| Formula | Space group | System | Method | Computed bandgap [eV] | expt. |
|---|---|---|---|---|---|
| CaVZnF<sub>6</sub> | P312, #149 | biaxially strained by +3.6% in the (0001) plane, cell otherwise fixed | DFT (PBEsol) | 0.33 | - |
| Cs<sub>3</sub>TeO<sub>4</sub>F | P-43m, #215 | - | DFT (r2SCAN) | 3.84 | - |
| AlB<sub>2</sub>P<sub>2</sub>As | I-4m2, #119 | (001) plane strained biaxially by -1% | HSEsol | 1.09 | - |
| WFe<sub>2</sub> | Fd-3m, #227 | - | DFT (LDA) | 0.00 | - |
| CaGa<sub>3</sub>Al<sub>4</sub> | P4/mmm, #123 | cell parameters taken from SrGa<sub>3</sub>Al<sub>4</sub> | N12 | 0.00 | - |
| ordered Mg<sub>0.75</sub>Hg<sub>0.25</sub>Te | P-43m, #215 | pressure: 8 GPa | RS-DDH+SOC | 2.14 | - |
| Ru7Rh2 | P-31m | - | hybrid DFT (HSE06) | 0.00 | - |
| GaBiIn2S6 | Cm | - | HISS+SOC | 2.19 | - |
| Au<sub>4</sub>Sn<sub>3</sub>GeAs<sub>4</sub> | P1, #1 | - | B1WC | 0.50 | - |
| Ba<sub>2</sub>RuH<sub>6</sub> | Fm-3m, #225 | - | DFT (PBEsol) | 1.77 | - |
| TaWS<sub>4</sub> | P-6m2, #187 | - | HSE06+D3(BJ) | 0.00 | - |
| BaCdOSe | P6<sub>3</sub>mc, #186 | - | hybrid DFT (HSE06) | 2.62 | - |
| LiCaP | P4/nmm, #129 | - | r2SCAN0 | 2.69 | - |
| Ti2VIr2CuGa2 | P-4m2 | - | PBEsol+DMFT | 0.00 | - |
| Y<sub>2</sub>ScAl<sub>6</sub> | P6/mmm, #191 | - | DFT (LDA) | 0.00 | - |
| KAgCdS<sub>2</sub> | P2/c, #13 | - | hybrid DFT (HSE06) | 2.85 | KAgCdS2 (alloy, P-3m1): band gap 1.92 eV (diffuse reflectance) |